First-principles data

Q: What does HSE12 give for La₂Ni₂Ga(100) surface (#15) (13.6 Å thick layer)?
A: The computed bandgap is 0.00 eV.

Q: What does RS-DDH give for Rb₂ZrCl₄Br₂ (#87)?
A: The computed bandgap is 5.97 eV.
Measurements on Rb2ZrCl4Br2 (alloy, Fm-3m) find an optical gap of 3.78 eV (optical band gap).

Q: What does DFT-PBEsol give for Sc₃Pd₂Al₃Si(10-10) surface (#189) (6.1 Å thick layer)?
A: The computed bandgap is 0.00 eV.

Task: estimate the DFT-HSE06 result for BaAu₂GaGe(100) surface (#129) (9.2 Å thick layer).
Answer: computed bandgap 0.00 eV

Q: What does DFT-r2SCAN give for Zr₅MoRh₄(101) surface (#123) (12.9 Å thick layer)?
A: The computed bandgap is 0.00 eV.

Q: What does DFT-HSE06 give for the (100) surface of Sc2Zn (I4/mmm) (8.1 Å film)?
A: The computed bandgap is 0.00 eV.

Task: estimate the DFT-HSE06 result for Pb₂Sn₂SeTe₃(100) surface (#12) (7.3 Å thick layer).
Answer: computed bandgap 0.00 eV

Task: estimate the MS1 result for Y₂CI₂ (#164).
Answer: computed bandgap 0.76 eV

Q: What does optPBE-vdW give for MgCd₄O₅ (#87)?
A: The computed bandgap is 0.00 eV.

Q: What does HISS give for CaY₃(11-20) surface (#187) (5.4 Å thick layer)?
A: The computed bandgap is 0.00 eV.

Task: estimate the EV93 result for GeHfO3 (R3m).
Answer: computed bandgap 4.06 eV

Q: What does DFT-HSE06 give for Co₂Sb₃(10-11) surface (#167) (7.9 Å thick layer)?
A: The computed bandgap is 0.00 eV.

Q: What does DFT-HSE06 give for Ti₄MnIr (#123)?
A: The computed bandgap is 0.00 eV.

Q: What does HSE12 give for CsAuF6 (R-3m)?
A: The computed bandgap is 5.32 eV.

Q: What does HISS give for Ir₃PtAl₄(110) surface (#123) (10.3 Å thick layer)?
A: The computed bandgap is 0.00 eV.

Task: estimate the HSE03 result for the (010) surface of CsRbPdS2 (Imm2) (11.0 Å film).
Answer: computed bandgap 1.23 eV